Calculated properties

crystal, symmetry, case, theory, calculated band-gap energy [eV], measured
Ga3Al5N8, #21, +1.5% uniaxial strain along [100], DFT-LDA, 2.16, -
PdZr2S6, #2, on the lattice of Ti2PdS6, MS-B86bl, 0.23, -
C7H7BrN2S, P-1, at 1 GPa, HSE06+D3, 4.32, -
La2GeI2, #166, at 8 GPa, HSE06 hybrid DFT, 0.26, -
C8H6N2O2Se4, #2, -, HSE06+D3(BJ), 1.37, -
WFeNi6, P4/mmm, -, DFT-LDA, 0.00, -
Co4WTa5, #123, -, PBEsol+DMFT, 0.00, -
Bi3La4Te, #13, -1% biaxial strain in the (100) plane, HSE06 hybrid DFT, 0.00, -
RbCr5S8, C2/m, -, HSE12s, 1.80, -
Pt3Fe, #139, -1.5% biaxial strain in the (001) plane, HSE12s, 0.00, -
Y4C3, I-43d, -, PBE0, 1.75, -
Y2C3N6, C2/m, -, RS-DDH, 4.17, -
silver aluminum oxide, #122, -, rev-vdW-DF2, 0.67, AgAlO2 (Pna21): band gap = 2.95 eV (powder)
MgScAlTe4, I-4, -, r2SCANh, 2.23, -
Au3Ca2As4, #99, -, BLYP, 0.00, -
Ni5Lu, #191, +1% uniaxial strain along [0001], HSE06 hybrid DFT, 0.00, -
Hg3MgSr2, #8, on the lattice of Sr2MgIn3, HSE06 hybrid DFT, 0.00, -
NiAuAgSn2, P3m1, on the lattice of PdAuAgSn2, HSE06 hybrid DFT, 0.00, -
La2TaNbO8, C2, "+1.6% biaxial strain in the (100) plane, other dimensions held", evGW0@r2SCAN, 6.01, -
Sc2SeTe2, #160, -1.2% biaxial strain in the (0001) plane, HSE06 hybrid DFT, 0.88, -
Cd2Pb3Se5, #166, +1% uniaxial strain along [11-20], HSE06 hybrid DFT, 0.88, -
AlZnBa2, #44, -2.25% biaxial strain in the (100) plane, r2SCAN+SOC, 0.00, -
InWV, #156, -, DFT-LDA, 0.00, -
NbCaB4, #191, -, HSE06 hybrid DFT, 0.00, -